Calculated properties

With vdW-DF-cx, we obtain for Pb2V2O5(SeO3)2 (P-1, #2) a volume of 14 Å³ per atom. Measurements on it find a volume of 14.04 Å³/atom (293 K, diffraction).
With AM05, we obtain for L21 Pd2ZrSn a volume of 17 Å³ per atom.
Calculations on Ba2GdInTe5 (Cmc2_1, #36) with DFT (LDA) yield a volume of 34 Å³ per atom. Experiment gives it a volume of 35.32 Å³/atom (153 K, diffraction).
With PET-OMATPES (a learned potential that was trained on r2SCAN), at its own relaxed structure and not DFT's, we obtain for Zr2Ga (I4/mcm, #140) a volume of 20 Å³ per atom. When Zr2Ga (I4/mcm) is measured, the volume is 20.39 Å³/atom (diffraction).
With r2SCAN+rVV10, we obtain for CaPtO3 (Cmcm) a volume of 11 Å³ per atom. Experiment gives it a volume of 11.40 Å³/atom (diffraction).
With r2SCAN+D4, we obtain for Re2O7 (rhenium heptoxide) (P2_12_12_1, #19) a volume of 14 Å³ per atom. When Re2O7 (P212121) is measured, the volume is 14.38 Å³/atom (diffraction).
With optB86b-vdW, we obtain for ZnB12O14(OH)10 (P21/c) a volume of 9 Å³ per atom. Experimentally, it has a volume of 8.94 Å³/atom (296 K, diffraction).
With DFT (r2SCAN), we obtain for dolomite CaMg(CO3)2 (R-3) a volume of 11 Å³ per atom. Measurements on it find a volume of 10.69 Å³/atom (diffraction).
With rVV10, we obtain for A15 trimolybdenum silicide (Pm-3n, #223) a volume of 15 Å³ per atom. When it is measured, the volume is 14.64 Å³/atom (diffraction).
Calculations on CaC2-type barium peroxide with DFT (LDA) yield a volume of 15 Å³ per atom. When BaO2 (I4/mmm) is measured, the volume is 16.52 Å³/atom (diffraction).
Calculations on CsErZnTe3 (Cmcm, #63) with LAK yield a volume of 38 Å³ per atom. Experimentally, it has a volume of 35.01 Å³/atom (153 K, diffraction).
With AM05, we obtain for orthorhombic silicon disulfide (remark: it relaxed far from the starting structure) a volume of 73 Å³ per atom. When it is measured, the volume is 24.96 Å³/atom (diffraction).
With r2SCAN0, we obtain for GdRu2 (P6_3/mmc, #194) a volume of 18 Å³ per atom.
With PBE+D3, we obtain for full-Heusler Ru2MnSi a volume of 13 Å³ per atom.
Calculations on FeAl (iron monoaluminide) (Pm-3m, #221) with vdW-DF3-opt2 yield a volume of 12 Å³ per atom. As measured, FeAl (Pm-3m) has a volume of 12.32 Å³/atom (diffraction).
Calculations on CoB (Pnma) with PBE0 yield a volume of 7 Å³ per atom. In the lab, it shows a volume of 7.86 Å³/atom (diffraction).